Calculated properties

## TlGd3C (Pm-3m)
r2SCAN results
largest atomic moment: 7.00 μB
magnetisation: 0.00 T
size of the spin polarisation at Fermi level: 0.0 %
lead of parallel spins over the best other order: -16 meV per magnetic atom

## CrMgKF6 (R-3m)
r2SCAN+U results
largest atomic moment: 2.38 μB
magnetisation: 0.00 T
lead of parallel spins over the best other order: -18.7 meV per magnetic atom

## FeNaAs2O7 (P21)
r2SCAN+U results
largest atomic moment: 4.06 μB
magnetisation: 0.00 T
lead of parallel spins over the best other order: -17 meV per magnetic atom

## PdMn2LaO6 (Immm)
r2SCAN results
largest atomic moment: 2.89 μB
magnetisation: 0.00 T
size of the spin polarisation at Fermi level: 0.0 %
lead of parallel spins over the best other order: -41 meV per magnetic atom

## InGd2 (P63/mmc)
PBE results
largest atomic moment: 7.33 μB
magnetisation: 2.00 T
size of the spin polarisation at Fermi level: 57 %
lead of parallel spins over the best other order: 7 meV per magnetic atom

## lithium ferrite (LiFe5O8) (Imma)
r2SCAN+U results
largest atomic moment: 3.94 μB
magnetisation: 0.40 T
lead of parallel spins over the best other order: -235 meV per magnetic atom
observed: LiFe5O8 (P4332): saturation magnetisation 0.39 T (saturation)

## Li13Co6RuO20 (P1)
r2SCAN+U results
largest atomic moment: 1.48 μB
magnetisation: 0.00 T

## Al2La2Si (Cmcm)
r2SCAN results
largest atomic moment: 0.18 μB
magnetisation: 0.04 T
size of the spin polarisation at Fermi level: 31 %
lead of parallel spins over the best other order: 0.1 meV per magnetic atom

## Cr2ZrH4 (I41/a)
r2SCAN results
largest atomic moment: 2.52 μB
magnetisation: 0.00 T
size of the spin polarisation at Fermi level: 0.0 %
lead of parallel spins over the best other order: -279 meV per magnetic atom

## η-Fe3Mo3N
r2SCAN results
largest atomic moment: 2.81 μB
magnetisation: 1.14 T
size of the spin polarisation at Fermi level: 3 %
lead of parallel spins over the best other order: 83 meV per magnetic atom

## VAl2O4 (P4122)
r2SCAN results
largest atomic moment: 2.04 μB
magnetisation: 0.00 T
lead of parallel spins over the best other order: -314 meV per magnetic atom

## honeycomb ruthenium(III) bromide
r2SCAN+rVV10 results
largest atomic moment: 0.70 μB
magnetisation: 0.00 T
observed: ordered moment 0.74 μB (BiI3-type honeycomb, for Ru, 3 K, neutron powder diffraction)

## Rb3Mo2Cl9 (R3m)
r2SCAN+U+rVV10 results
largest atomic moment: 2.04 μB
magnetisation: 0.00 T
lead of parallel spins over the best other order: -54 meV per magnetic atom

## Cu3Mn3GeAs2 (P4/nmm)
r2SCAN results
largest atomic moment: 3.93 μB
magnetisation: 0.00 T
size of the spin polarisation at Fermi level: 0.0 %
lead of parallel spins over the best other order: -142 meV per magnetic atom

## post-perovskite manganese(III) oxide (Cmcm)
r2SCAN+U results
largest atomic moment: 4.12 μB
magnetisation: 0.00 T
lead of parallel spins over the best other order: -15 meV per magnetic atom
observed: Mn2O3 (Pbca): ordered moment 4.2 μB (for Mn, 2 K, neutron powder diffraction)

## europium thiosilicate (Eu2SiS4) (P21)
PBE results
largest atomic moment: 6.84 μB
magnetisation: 0.97 T
lead of parallel spins over the best other order: 3 meV per magnetic atom

## CuGd2Li (Fm-3m)
PBE results
largest atomic moment: 7.08 μB
magnetisation: 0.00 T
size of the spin polarisation at Fermi level: 0.0 %
lead of parallel spins over the best other order: -23 meV per magnetic atom

## GdRhO3 (Cmcm)
r2SCAN results
remark: the magnetic order is undecided
largest atomic moment: 6.84 μB
magnetisation: 0.00 T
lead of parallel spins over the best other order: 0.0 meV per magnetic atom

## MnFeScO4 (Imma)
r2SCAN results
largest atomic moment: 3.87 μB
magnetisation: 0.00 T
lead of parallel spins over the best other order: -214 meV per magnetic atom

## AgGd3O5 (R3m)
r2SCAN+rVV10 results
largest atomic moment: 6.85 μB
magnetisation: 0.00 T
lead of parallel spins over the best other order: -4 meV per magnetic atom

## Ti2Sb (I4/mmm)
r2SCAN results
largest atomic moment: 0.58 μB
magnetisation: 0.00 T
size of the spin polarisation at Fermi level: 0.0 %
lead of parallel spins over the best other order: -14 meV per magnetic atom

## double perovskite ReMnSr2O6
r2SCAN+rVV10 results
largest atomic moment: 3.77 μB
magnetisation: 0.33 T
size of the spin polarisation at Fermi level: 19 %
lead of parallel spins over the best other order: 52 meV per magnetic atom
observed: saturation moment per atom 0.28 μB (double perovskite, 4.2 K, at 5 T)

## CuMnF4 (Pmc21)
r2SCAN+U results
largest atomic moment: 4.16 μB
magnetisation: 0.58 T
size of the spin polarisation at Fermi level: 100 %

## Co8Mn5Ge3 (R-3m)
r2SCAN results
largest atomic moment: 3.18 μB
magnetisation: 1.46 T
size of the spin polarisation at Fermi level: 87 %
lead of parallel spins over the best other order: 26 meV per magnetic atom